DFT results

AgErSe₂ (P2₁2₁2₁) by r²SCAN => volume per atom 24.3 Å^3/atom; vs experimental value: volume 24.69 Å³/atom (diffraction)
CaTc2O8 (P-3m1) by r2SCAN+rVV10 => volume per atom 15.3 Å^3/atom
Y1.792La0.208O3 (Ia-3), random alloy by r²SCAN => volume per atom 15.3 Å^3/atom
CdSe₁₋ₓSₓ (x = 0.114) (F-43m), random solid solution by r2SCAN+rVV10 => volume per atom 28.0 Å^3/atom
CoFeTe₄ (P2/m) by r2SCAN+rVV10 => volume per atom 23.4 Å^3/atom
Fe2As (P4/nmm) by r²SCAN => volume per atom 14.0 Å^3/atom; vs experimental value: volume 13.10 Å³/atom (diffraction)
Au₃La₃Mg₂Tl (Amm2) by r²SCAN => volume per atom 25.6 Å^3/atom
O₈Ru₃Sr₂ (C2/m) by r²SCAN => volume per atom 13.8 Å^3/atom
Zr2Co0.5Ir0.5 (I4/mcm), random alloy by r²SCAN => volume per atom 19.5 Å^3/atom
B₃Ru₇ (P6₃mc) by r²SCAN => volume per atom 11.3 Å^3/atom; vs experimental value: volume 11.37 Å³/atom (diffraction)
ZnₓFe₁₋ₓV₂O₄ (x = 0.75) (I4₁/a), random solid solution by r2SCAN+U => volume per atom 10.7 Å^3/atom
RhSr (R-3m) by r2SCAN+rVV10 => volume per atom 32.5 Å^3/atom
V0.125Ti0.875O2 (P42/mnm), random alloy by r2SCAN+U (remark: The cell didn't keep the structure that is given, since the atoms of one kind of site moved 0.10 Å together, so its values are those of a distorted form) => volume per atom 10.4 Å^3/atom
ZnSb2O4 (P42/mbc) by r²SCAN => volume per atom 15.6 Å^3/atom; vs experimental value: volume 15.28 Å³/atom (diffraction)
Ba₄Nb₀.₅Ta₁.₅O₉ (P6₃/m), random solid solution by r²SCAN => volume per atom 17.7 Å^3/atom
ordered Mg₀.₅Cd₀.₅Te (P3m1) by r2SCAN+rVV10 => volume per atom 34.0 Å^3/atom
Al₄B₂CoO₁₀ (P2₁/c) by r2SCAN+U => volume per atom 8.3 Å^3/atom
CH2HgN5 (P21/c) by r2SCAN+rVV10 => volume per atom 11.8 Å^3/atom; vs experimental value: volume 12.14 Å³/atom (298 K, diffraction)
LaYₓIn₁₋ₓO₃ (x = 0.75) (Pnma), random solid solution by r²SCAN => volume per atom 15.0 Å^3/atom
B₂O₆Sr₃ (R-3c) by r²SCAN => volume per atom 13.5 Å^3/atom; vs experimental value: volume 13.48 Å³/atom (diffraction)
CdSnAs1.8P0.2 (I-42d), random alloy by r2SCAN+rVV10 => volume per atom 27.7 Å^3/atom
AsMgPSn (I2₁2₁2₁) by r2SCAN+rVV10 => volume per atom 26.0 Å^3/atom
VₓTi₁₋ₓO₂ (x = 0.5) (Pmma), random solid solution by r2SCAN+U (remark: The cell didn't keep the structure that is given, since the atoms of one kind of site moved 0.16 Å together, so its values are those of a distorted form) => volume per atom 10.2 Å^3/atom
cubic CaO₃Ti by r²SCAN => volume per atom 11.4 Å^3/atom; vs experimental value: CaO3Ti (Pnma): volume 11.18 Å³/atom (diffraction)